ordered Sn0.5Ge0.4Si0.1 in Cm | DFT-r2SCAN | cell length a: 14.24 angstrom | lattice parameter b: 4.318 angstrom | unit-cell edge length c: 10.56 angstrom | interaxial angle β in the conventional cell: 119.1 degrees
NbNiSi in P4/nmm | DFT-r2SCAN | cell length a: 3.552 angstrom | unit-cell edge length c: 6.411 angstrom | density: 7.378 g/cm³ | avg. NN distance r_NN: 2.414 angstrom | minimum nearest-neighbour distance: 2.297 angstrom
Hf4Ti3CN6 in R3m, S on the N site (site 2 of 6), 16.7% S | DFT-r2SCAN | cell length a: 3.192 angstrom | unit-cell edge length c: 55.55 angstrom | mean dopant–neighbour distance over the 6 closest atoms: 2.592 angstrom | relative change in volume per atom: 7.289 %
ordered Mg0.5Cd0.5S0.75Se0.25 in P3m1 | DFT-r2SCAN | cell length a: 4.134 angstrom | unit-cell edge length c: 13.44 angstrom
Hf2CuGa in Fm-3m | DFT-r2SCAN | cell length a: 6.517 angstrom
Fe3Sn2Ge in P6/mmm, In substituting for Ge, 1 in 6 | DFT-r2SCAN (remark: not the ground state) | cell length a: 5.150 angstrom | unit-cell edge length c: 4.559 angstrom | mean dopant–neighbour distance over the 6 closest atoms: 2.651 angstrom | relative change in volume per atom: 0.924 %
K2Ag2ZrTe4 in C222 | DFT-HSE06 | cell length a: 6.512 angstrom | lattice parameter b: 14.76 angstrom | unit-cell edge length c: 6.506 angstrom | density: 4.758 g/cm³ | avg. NN distance r_NN: 2.996 angstrom | mean bond length at the Ag site for 4-fold coordination: 2.830 angstrom
Ba3SrRu2O9 in P-3m1, Co on the Ru site, 1 in 6 | DFT-PBEsol (remark: doubtful) | cell length a: 5.780 angstrom | unit-cell edge length c: 7.334 angstrom | mean dopant–neighbour distance over the 6 closest atoms: 1.922 angstrom | relative change in volume per atom: 0.225 %
Ta4AlGe in P4/mcc, Ti substituting for Ta, 1 in 16 | DFT-r2SCAN | cell length a: 6.273 angstrom | unit-cell edge length c: 5.143 angstrom | mean dopant–neighbour distance over the 15 closest atoms: 3.063 angstrom | relative change in volume per atom: -0.185 %
La2ScAlO6 in P2_1/c, Hg on the Al site, 1 in 4 | DFT-r2SCAN | cell length a: 5.594 angstrom | lattice parameter b: 5.635 angstrom | unit-cell edge length c: 9.761 angstrom | mean dopant–neighbour distance over the 6 closest atoms: 2.183 angstrom | relative change in volume per atom: 4.774 %
Heusler NbNi2Sn, Ga on the Sn site, 1 in 8 | DFT-r2SCAN | cell length a: 6.125 angstrom | mean dopant–neighbour distance over the 8 closest atoms: 2.475 angstrom | relative change in volume per atom: -1.145 %
Mg3In2O6 in R3m, Zn substituting for In (5-fold site), 1 in 6 | DFT-r2SCAN | cell length a: 3.364 angstrom | unit-cell edge length c: 41.78 angstrom | mean dopant–neighbour distance over the 5 closest atoms: 2.128 angstrom | relative change in volume per atom: -2.630 %
LuPtAl in Pnma, Hf on the Lu site, 1 in 8 | DFT-r2SCAN | cell length a: 6.717 angstrom | lattice parameter b: 4.332 angstrom | unit-cell edge length c: 7.640 angstrom | mean dopant–neighbour distance over the 11 closest atoms: 3.023 angstrom | relative change in volume per atom: -0.966 %
YCoGa5 in P4/mmm | DFT-r2SCAN | cell length a: 4.183 angstrom | unit-cell edge length c: 6.760 angstrom; vs experimental value: a = 4.213, c = 6.793 Å (HoCoGa5-type tetragonal, single crystal, 296 K, single-crystal X-ray diffraction)
Rb2MgCl2I2 in I4/mmm | DFT-HSE06 | cell length a: 5.161 angstrom | unit-cell edge length c: 18.29 angstrom | density: 3.546 g/cm³ | avg. NN distance r_NN: 2.941 angstrom | minimum nearest-neighbour distance: 2.580 angstrom
CrB-type yttrium monosilicide, Zr on the Y site, 1 in 16 | DFT-r2SCAN | cell length a: 4.256 angstrom | lattice parameter b: 10.52 angstrom | unit-cell edge length c: 3.832 angstrom | mean dopant–neighbour distance over the 7 closest atoms: 2.932 angstrom | relative change in volume per atom: -1.328 %
BaTaRhO6 in P312 | DFT-r2SCAN | cell length a: 5.275 angstrom | unit-cell edge length c: 5.747 angstrom | density: 6.202 g/cm³ | avg. NN distance r_NN: 2.045 angstrom | minimum nearest-neighbour distance: 1.959 angstrom
SrHgSn in P63mc | DFT-PBEsol | cell length a: 4.918 angstrom | unit-cell edge length c: 8.003 angstrom | density: 8.063 g/cm³ | avg. NN distance r_NN: 3.034 angstrom | minimum nearest-neighbour distance: 2.924 angstrom
Y2Sc5InN8 in P4/mmm | DFT-r2SCAN | cell length a: 4.645 angstrom | unit-cell edge length c: 9.216 angstrom
tin(II) sulfide in P2_1/m, Se on the S site, 1 in 16 | r2SCAN+rVV10 | cell length a: 4.268 angstrom | lattice parameter b: 4.024 angstrom | unit-cell edge length c: 5.985 angstrom | mean dopant–neighbour distance over the 3 closest atoms: 2.795 angstrom | relative change in volume per atom: 0.735 %
SrFeO2Cl in C2/m | DFT-HSE06 (remark: not the ground state) | cell length a: 10.09 angstrom | lattice parameter b: 3.923 angstrom | unit-cell edge length c: 9.423 angstrom | density: 3.859 g/cm³ | avg. NN distance r_NN: 2.226 angstrom | interaxial angle β in the conventional cell: 103.2 degrees
Mg2V2O7 in C2/c, Au substituting for Mg, 1 in 8 | DFT-r2SCAN | cell length a: 7.607 angstrom | lattice parameter b: 8.334 angstrom | unit-cell edge length c: 10.19 angstrom | mean dopant–neighbour distance over the 5 closest atoms: 2.218 angstrom | relative change in volume per atom: 2.439 %
paramontroseite VO2 in Pnma, Nb substituting for V, 1 in 8 | DFT-r2SCAN | cell length a: 9.356 angstrom | lattice parameter b: 2.883 angstrom | unit-cell edge length c: 4.841 angstrom | mean dopant–neighbour distance over the 6 closest atoms: 1.997 angstrom | relative change in volume per atom: 3.116 %
ordered Hf1.5Zr1.5CN2 in P3m1 | DFT-r2SCAN | cell length a: 3.253 angstrom | unit-cell edge length c: 15.93 angstrom
Mn6Co5Ni in Immm | DFT-r2SCAN | cell length a: 4.037 angstrom | lattice parameter b: 5.710 angstrom | unit-cell edge length c: 12.10 angstrom
scandium aluminate perovskite in Pnma, Ta on the Al site, 1 in 8 | DFT-HSE06 | cell length a: 5.263 angstrom | lattice parameter b: 7.246 angstrom | unit-cell edge length c: 4.997 angstrom | mean dopant–neighbour distance over the 6 closest atoms: 2.057 angstrom | relative change in volume per atom: 3.016 %
CrPd3Au in C2/c | DFT-PBEsol (remark: not the ground state) | cell length a: 4.761 angstrom | lattice parameter b: 13.83 angstrom | unit-cell edge length c: 4.753 angstrom | density: 12.72 g/cm³ | avg. NN distance r_NN: 2.732 angstrom | interaxial angle β in the conventional cell: 108.5 degrees
Ge2BiSb3Te8 in Cm | r2SCAN+rVV10 | cell length a: 7.387 angstrom | lattice parameter b: 4.267 angstrom | unit-cell edge length c: 28.04 angstrom
ZrMoSe3Te in P3m1, As on the Se site (site 2 of 3), 1 in 12 | r2SCAN+rVV10 | cell length a: 3.540 angstrom | unit-cell edge length c: 13.27 angstrom | mean dopant–neighbour distance over the 3 closest atoms: 2.569 angstrom | relative change in volume per atom: -0.222 %
cubic perovskite BaMoO3 | DFT-r2SCAN | cell length a: 4.039 angstrom; vs experimental value: a = 4.04 Å (cubic perovskite)
WMo5N6 in R32, Zr on the Mo site (site 1 of 3), 1 in 20 | DFT-r2SCAN | cell length a: 4.971 angstrom | unit-cell edge length c: 17.12 angstrom | mean dopant–neighbour distance over the 6 closest atoms: 2.237 angstrom | relative change in volume per atom: 0.792 %
PdSnS4 in P2/m | HSE06+D3 | cell length a: 5.670 angstrom | lattice parameter b: 3.586 angstrom | unit-cell edge length c: 6.151 angstrom | density: 4.692 g/cm³ | avg. NN distance r_NN: 2.409 angstrom | interaxial angle β in the conventional cell: 91.05 degrees